DFT results

r²SCAN run on La5Pt2As (lanthanum platinum arsenide) [I4/mcm] finished: volume = 28 Å³ per atom
r²SCAN run on Zr3Ta3N (zirconium tantalum nitride) [Fd-3m] finished: volume = 18 Å³ per atom
r2SCAN+rVV10 run on C22H16F6O2S2 [P-1] finished: volume = 10 Å³ per atom [lab value: volume = 11.29 Å³/atom (298 K, diffraction)]
r²SCAN run on Ca2Ni4IrSb3 (calcium nickel iridium antimonide) [P-4m2] finished: volume = 18 Å³ per atom